DFT results

Tl6SeS2 (P31m) was studied in HSE06+D3, where its bulk modulus in HSE06 equals 25 GPa, its shear modulus in HSE06 equals 12 GPa, its Young's modulus in HSE06 equals 32 GPa, its mean sound speed equals 1.3 km/s and its shear modulus of the softest plane and direction equals 6.9 GPa.
Within r2SCAN+U, Zn2GaMoO5 (R3m) is found to have a bulk modulus of 180 GPa.
YTi3N5 (Pbcm) was studied in r2SCAN, where its formation energy equals -1.8 eV/atom.
MgPdCu (P4mm) was studied in r2SCAN, where its density equals 7.53 g/cm³, its energy above competing phases equals 21 meV/atom, its cohesive energy equals 3.69 eV/atom and its states at Fermi level equals 0.25 per eV per atom.
V3S (P42/nbc) was studied in r2SCAN, where its net magnetic moment equals 0.0 μB/atom.
FeSbO3 (Pnma) was studied in r2SCAN+U, where its largest atomic moment equals 3.95 μB, its magnetisation equals 0.00 T and its lead of parallel spins over the best other order equals -139.8 meV per magnetic atom.
Within a learned potential, on a structure that the potential relaxed and DFT didn't, InF (P4/nmm) is found to have a volume by a learned potential, on a structure that it relaxed and DFT didn't of 20.09 Å³ per atom, a formation energy by a learned potential, on a structure that it relaxed and DFT didn't of -1.750 eV per atom and an energy above rivals by a learned potential, on a structure that it relaxed and DFT didn't of 82 meV per atom.
NaCa2Ni2O6 (C2/c) was studied in r2SCAN+U, where its volume equals 11 Å³/atom.
Within r2SCAN, Ag3Sn2Ge3P6 (I-43m) is found to have a formation energy of -0.1 eV/atom.
Within r2SCAN, Sc2Si (P-62m) is found to have a net magnetic moment of 0.6 μB/atom.
A (110) slab of C5H4 (I-42m) was studied in r2SCAN+rVV10, where its ionization energy equals 4.3 eV.
B6As (Cmce) was studied in r2SCAN+rVV10, where its calculated band gap equals 3.0 eV. Measurements on B6As (R-3m) find a band gap of 3.37 eV (294 K, photoluminescence).
Within PBEsol+DMFT at 600 K with a fixed double counting, paramagnetic, V6InGa (P4/mmm) (double counting: fixed, bands: pbesol, kelvin: 600) is found to have a paramagnet's gap by DMFT of 0.0 eV, a mass enhancement by DMFT of 1.51, an electronic heat capacity coefficient γ by DMFT, per formula unit of 23.1 mJ/(mol K²), a paramagnet's largest lasting local moment along one axis by DMFT of 0.54 μB and a largest instantaneous local moment along one axis by DMFT of 2.06 μB.
Ba4Lu2O4(O2)3 (P2/c) was studied in r2SCAN, where its net magnetic moment equals 0.0 μB/atom.
Within r2SCAN, La2PtO5 (C2/m) is found to have a volume of 15 Å³/atom.
calcium ferrite-type CaAl2O4 was studied in r2SCAN, where its density equals 3.99 g/cm³, its energy above competing phases equals 32 meV/atom and its cohesive energy equals 6.24 eV/atom. Experiment gives CaAl2O4 (P21/c) a density of 2.981 g/cm³ (298 K).
Within HSE06, ThGaSi (I41md) is found to have a bulk modulus in HSE06 of 107 GPa, a shear modulus in HSE06 of 41 GPa and a Young's modulus in HSE06 of 109 GPa.
MnB2 (P6/mmm) was studied in revTPSS, where its volume equals 7 Å³/atom. Measurements on it find a volume of 7.93 Å³/atom (diffraction).
Within r2SCAN+rVV10, Rb3Li3CdCoMnSe6 (C2/m) is found to have a density of 4.34 g/cm³, an energy above competing phases of -3 meV/atom and a cohesive energy of 3.40 eV/atom.
A (001) slab of Sr2FeRuO6 (P1) was studied in r2SCAN, where its surface energy equals 1.3 J/m2.
Mg2Co6C (Fm-3m) was studied in r2SCAN, where its formation energy equals 0.2 eV/atom.
Within r2SCAN+rVV10, RuNbO5 (P21/c) is found to have a formation energy of -2.0 eV/atom.
W4CrFePtCu (P21/m) was studied in r2SCAN, where its density equals 15.55 g/cm³, its energy above competing phases equals 94 meV/atom, its cohesive energy equals 6.23 eV/atom and its states at Fermi level equals 0.58 per eV per atom.
Within r2SCAN, MnPt2B (Cmcm) is found to have a largest atomic moment of 4.16 μB, a magnetisation of 0.00 T, a size of the spin polarisation at Fermi level of 0.00 % and a lead of parallel spins over the best other order of -43 meV per magnetic atom.